## Mg4PtCu3 in P4/mmm
DFT-r2SCAN results
E_form: -0.3 eV per atom

## rhombohedral BaBiO3 in R-3, -1% uniaxial strain along [0001]
CHGNet 0.3.0 (machine-learned potential) results
volume per atom: 17 Å^3/atom
experimental value: unstrained BaBiO3 (R-3): volume 16.58 Å³/atom (diffraction)

## Sr2RuAlO6 in Fm-3m, biaxially strained by +2% in the (001) plane
MACE-MPA-0 (machine-learned potential) results
remark: not the ground state
E_strained − E_unstrained: 7.172 meV per atom
mean in-plane stress σ∥ (positive = tensile): 4.702 GPa

## RuAl3 in P6_3/mmc, biaxially strained by +2% in the (11-20) plane
DFT-r2SCAN results
mean in-plane stress σ∥ (positive = tensile): 5.265 GPa

## La2Rh3Ag in R-3m
DFT-r2SCAN results
compression modulus: 125 GPa

## B5AlN4As2 in R3
DFT-r2SCAN results
mh* (harmonic average over directions): 0.449 m0
optical transition energy (median): 7.158 eV

## Bi2Si3O9 in P63/m, +2.4% uniaxial strain along [1-100]
PET-OMAD-S (machine-learned potential) results
volume per atom: 14 Å^3/atom

## copper germanium telluride (Cu2GeTe3) in Cc
GAM results
DOS near EF (about ±0.4 eV): 0.211 states/eV per atom